Computed values

Crystal; Symmetry; Case; Method; Remark; Result; observed
LaIrIn2; #63; -; r2SCAN; -; formation energy -0.62 eV per atom; -
FePb2C6N6; #147; -; r2SCAN+rVV10; -; "lattice constant a 7.121 Å; lattice constant c 5.270 Å; density 4.495 g/cm³; mean distance to the nearest neighbour 1.386 Å"; a = 7.135, c = 5.453 Å (Rietveld refinement of X-ray and neutron powder diffraction)
NaVBr6; #216; -; LDA+U; -; volume 28.7 Å³ per atom; -
AgAlHfSe4; #82; -; r2SCAN; -; volume 28.0 Å³ per atom; -
C5RuSe5; #15; at 2 GPa; r2SCAN+rVV10; -; "longest distance from Se to its first shell of neighbours 1.689 Å; change in volume -13.68 %"; -
In3Ga2P3Sb2; #44; -; r2SCAN; -; formation energy -0.26 eV per atom; -
LuFeC2; #129; -; r2SCAN; doubtful; orbital moment of the most magnetic element 0.043 μB; -
Y4Ag2ZnGa; #166; +3.38% shear strain between [1-100] and [11-20]; LDA; -; density of states within about 0.2 eV of the Fermi level 0.950 states/eV per atom; -
Ga5PAs4; #44; +3% biaxial strain in the (001) plane; LDA; -; calculated smallest direct gap 0.251 eV; unstrained Ga5PAs4 (alloy, F-43m): band gap 1.62 eV (300 K)
Ca2FePbO6; #87; -; LDA+SOC; not the ground state; net magnetic moment 0.22 μB per atom; -
Co2Fe2Ni3; Cm; -; PBEsol; -; volume 10.6 Å³ per atom; -
Pt2PdNiSi4; #6; -; r2SCAN; -; calculated band gap 0.00 eV; -
Pd3In; #225; -; r2SCAN; -; volume 16.1 Å³ per atom; -
B19 MoRh; -; +1% biaxial strain in the (100) plane; AM05; -; "density of states within about 0.2 eV of the Fermi level 0.828 states/eV per atom; mean Fermi velocity 4.797 10⁵ m/s"; -
Cu2ZnSiS4 (CZSiS); #7; -1.5% biaxial strain in the (001) plane; PBEsol; -; calculated smallest direct gap 1.740 eV; unstrained Cu2ZnSiS4 (wurtz-stannite, Pmn21): smallest direct gap 3.32 eV (300 K)
Rh2Al3; #164; -; r2SCAN; -; bulk modulus 162 GPa; -
Mo3Al4; #139; on the lattice of Cr3Al4; r2SCAN; -; "mean distance to the nearest neighbour 2.581 Å; mean distance from the Mo site to its first shell of neighbours 2.609 Å"; -
Pb2Ca2Sb2Se; #139; -; GLLB-SC; -; mean electron effective mass 0.40 electron masses; -
CaMnSb2; #129; -; TASK; -; net magnetic moment 0.00 μB per atom; -
In2Al3AsBi4; R3m; -; optB88-vdW; -; volume 34.1 Å³ per atom; -
CaInZnSi2; #119; -; PBEsol; -; volume 20.5 Å³ per atom; -
Na2HI; #123; -; PBEsol; -; "hole mass (harmonic mean over directions) 1.180 m_e; shear modulus (Hill average) 10.31 GPa; Young's modulus (Hill average) 25.82 GPa; elastic constant C11 32.72 GPa; elastic constant C12 13.29 GPa"; -
TiPtO4; C2/m; -; HSE06+D3(BJ); -; "calculated smallest direct gap 3.447 eV; median energy of the optical transitions 7.236 eV"; -
body-centered cubic silver(I) phosphate; -; +0.8% uniaxial strain along [001]; HSE06; -; "onset of strong absorption (10 per μm) 5.185 eV; reflectance at 589 nm 8.672 %; refractive index at 589 nm 1.835; extinction coefficient at 589 nm 0.008; refractive index at 193 nm 2.163; extinction coefficient at 193 nm 0.457"; unstrained Ag3PO4 (cubic H2_1, P-43n): refractive index 1.975 (at 589 nm)
C8H6S2; P21/c; -; PBEsol+D3(BJ); doubtful: the k-points may have missed a band edge, or a crossing of bands; calculated band gap 2.52 eV; -
SrPbZn2O2S2; #156; +2.4% uniaxial strain along [11-20]; r2SCAN+rVV10; -; "lattice constant a 3.855 Å; lattice constant c 11.76 Å; density 5.634 g/cm³; mean distance to the nearest neighbour 2.146 Å; shortest distance from O to its first shell of neighbours 1.903 Å; longest distance from O to its first shell of neighbours 1.919 Å"; -
TaTiV2Pd12; #139; -; r2SCAN-L; doubtful: it includes the strain energy of another functional's geometry; formation energy -0.35 eV per atom; -
TaVSi2As2; P4mm; -; r2SCAN; -; volume 15.2 Å³ per atom; -
SnGeS4; #112; on the lattice of SnGeSe4; LDA; -; mean electron effective mass 0.27 electron masses; -
Nb3Co2NiSi3; #156; -; BEEF-vdW; -; formation energy -0.23 eV per atom; -
BiIn2ScTe6; #8; -; HSE06+D3(BJ); -; calculated smallest direct gap 1.185 eV; -
Nb3ZrBi2P2; #156; -; PBEsol; -; volume 19.7 Å³ per atom; -